First-principles data

We ran r2SCAN+D3(BJ) on KH (Fm-3m) and found that its bulk modulus is 16 GPa. As measured, it has a bulk modulus of 15.6 GPa (powder, high-pressure X-ray diffraction).

When Al2Cu5Si (I4/mmm, no. 139) is calculated with MACE-MPA-0 (machine-learned potential), the bulk modulus is 129 GPa.

When Cr2TiO6 (P-31m, no. 162) is calculated with MACE-MPA-0 (machine-learned potential), the bulk modulus is 182 GPa.

When SnZrS4 (P21/m, no. 11) is calculated with rVV10, the bulk modulus is 36 GPa.